DFT results

When Pb2SSe [P4/mmm] (at 1 GPa) is calculated with DFT (r2SCAN), the a-axis lattice constant is 4.276 Å, the cell length c is 6.043 Å, the calculated density is 7.897 g/cm³, the average nearest-neighbor distance is 3.022 Å, the shortest Se–neighbor distance in the first coordination shell is 3.022 Å and the first-shell Se bond distance (max.) is 3.023 Å.

When SnSi11 [C2] is calculated with DFT (r2SCAN), the ⟨dNN⟩ (Sn site, 4-fold coordination) is 2.550 Å.

We ran DFT (PBE) on AlMoTaTi [F-43m] and found that its calculated density is 8.866 g/cm³, its average nearest-neighbor distance is 2.776 Å, its a-axis lattice constant is 6.411 Å and its ⟨dNN⟩ (Ta site, 8-fold coordination) is 2.776 Å.

We ran DFT (PBE) on CrGeTe2 [Pnnm] (-0.8% isotropic strain within the (001) plane) and found that its a-axis lattice constant is 6.745 Å, its unit-cell edge length b is 7.255 Å, its cell length c is 4.131 Å, its calculated density is 6.240 g/cm³, its average nearest-neighbor distance is 2.872 Å and its shortest Ge–neighbor distance in the first coordination shell is 2.912 Å.

We ran DFT (PBE) on Al3PAs2 [I-4m2] and found that its ε(0) is 11.2.

When HfSiO4 [Imm2] (under an applied pressure of 7.5 GPa) is calculated with DFT (PBE), the computed minimum direct band gap is 4.746 eV.

We ran DFT (PBEsol) on VScSi2S2 [P4mm] (remark: doubtful: it includes the strain energy of another functional's geometry) and found that its formation energy per atom is -1.00 eV atom⁻¹.

When ordered Hf0.5Zr0.5O2 [P-4m2] (in the HfTiO4 lattice) is calculated with r2SCAN0, the computed band-gap energy is 7.24 eV.

We ran optB88-vdW on HfSSe [P3m1] and found that its computed minimum direct band gap is 1.674 eV.

We ran HSE06@PBE on ordered Cd0.5Zn0.5In2O4 [F-43m] and found that its computed band-gap energy is 2.65 eV.

When LiCNS [P63mc] is calculated with PET-MAD-S 1.6 (machine-learned potential), the C44 is 3.08 GPa, the Hill-averaged Poisson ratio is 0.357, the polycrystalline longitudinal sound velocity is 4.292 km/s, the shear sound speed (polycrystalline) is 2.026 km/s and the θD from elastic constants is 248.0 K.

When ordered InP0.5As0.5 [F-43m] is calculated with DFT (PBEsol), the calculated density is 5.200 g/cm³, the average nearest-neighbor distance is 2.575 Å and the a-axis lattice constant is 11.97 Å.

We ran HSE06@PBE on fluorite CaF2 (uniaxial [001] strain of +2%) and found that its computed minimum direct band gap is 9.654 eV. In experiments on unstrained CaF2 (Fm-3m), the smallest direct gap is 12.1 eV (far-UV reflectance).

When ZrHf3Si4 [Pm] is calculated with DFT (LDA) (remark: doubtful: it includes the strain energy of another functional's geometry), the formation energy per atom is -0.92 eV atom⁻¹.

When Nb2TaAsO10 [Pm] (under an applied pressure of 12 GPa) is calculated with DFT (r2SCAN), the computed minimum direct band gap is 1.466 eV.

We ran PBE+D3(BJ) on MoSSe [P63mc] (+0.8% biaxial strain in the (0001) plane) (remark: without LO-TO splitting) and found that its highest phonon wavenumber at q = 0 (without LO–TO splitting) is 435 1/cm. When MoSSe (Janus 2H-type monolayer, P3m1) is measured, the highest zone-centre phonon is 441 cm⁻¹ (monolayer, 298 K, Raman).

We ran PET-OMAD-S (machine-learned potential) on ordered In0.25Ga0.75As0.25Sb0.75 [R3m] and found that its mean atomic volume is 28.4 Å³ per atom.

When InGaP2 [Pmn21] (+1% uniaxial strain along [100]) is calculated with HSE06@PBE, the computed minimum direct band gap is 1.854 eV. Measurements on unstrained Ga0.5In0.5P (alloy, F-43m) find a band gap of 1.98 eV.

When ordered In0.5Ga0.5P0.5Sb0.5 [P3m1] (in the InGaAsSb lattice) is calculated with DFT (PBE), the C44 is 21.69 GPa, the Hill-averaged Poisson ratio is 0.228, the polycrystalline longitudinal sound velocity is 3.860 km/s, the shear sound speed (polycrystalline) is 2.292 km/s and the θD from elastic constants is 243.3 K.

When rutile TiO2 [P42/mnm] (+2.4% isotropic strain within the (001) plane) is calculated with DFT (PBEsol) (remark: without LO-TO splitting), the highest phonon wavenumber at q = 0 (without LO–TO splitting) is 752 1/cm. As measured, unstrained TiO2 (rutile, P42/mnm) has a highest zone-centre phonon of 826 cm⁻¹ (Raman).

When LiReSbBi [I4/mmm] is calculated with PW91 (remark: doubtful), the largest local magnetic moment (spin contribution) is 0.376 μ_B.

When AlInZn3O6 [R3m] (-1% isotropic strain within the (0001) plane) is calculated with DFT (LDA), the elastic strain energy is 2.021 meV/atom and the average in-plane stress (σxx + σyy)/2 (tensile > 0) is -2.894 GPa.

We ran PBE0 on ZrSiC2 [R3m] (+4.5% biaxial strain in the (0001) plane, other dimensions held) and found that its computed minimum direct band gap is 2.630 eV.

We ran DFT (PBEsol) on galena (PbS) [Fm-3m] (-1.2% uniaxial strain along [001]) and found that its mean atomic volume is 25.5 Å³ per atom. Experimentally, unstrained PbS (Fm-3m) has a volume of 25.98 Å³/atom (200 K, diffraction).

We ran DFT (PBEsol) on Al2NiRu [P4/mmm] and found that its a-axis lattice constant is 2.971 Å, its cell length c is 5.673 Å, its calculated density is 7.090 g/cm³, its average nearest-neighbor distance is 2.533 Å, its shortest Al–neighbor distance in the first coordination shell is 2.532 Å and its first-shell Al bond distance (max.) is 2.971 Å.

We ran GLLB-SC on GaAlN2 [Cm] (-3.6% biaxial strain in the (100) plane, other dimensions held) and found that its electron effective mass m* is 0.28 m0.

When KLiTe2 [P63/mmc] (at 1.5 GPa) is calculated with PET-OMAD-S (machine-learned potential), the mean atomic volume is 31.4 Å³ per atom.

We ran PBE+D3(BJ) on Mg2AsBr [R3m] and found that its mean atomic volume is 27.9 Å³ per atom.

We ran PET-OMAD-S (machine-learned potential) on AlIn2Sc3N6 [P3m1] (remark: without LO-TO splitting) and found that its highest phonon wavenumber at q = 0 (without LO–TO splitting) is 652 1/cm.

When PdAuAg6 [P4/mmm] (-1% uniaxial strain along [001]) is calculated with DFT (PBEsol), the mean atomic volume is 16.3 Å³ per atom.

When delafossite CuEuO2 is calculated with DFT (PBE), the mean atomic volume is 16.9 Å³ per atom. In the lab, it shows a volume of 16.23 Å³/atom (diffraction).

When In3Ag3Cd2 [P-6m2] is calculated with BLYP, the mean atomic volume is 24.9 Å³ per atom.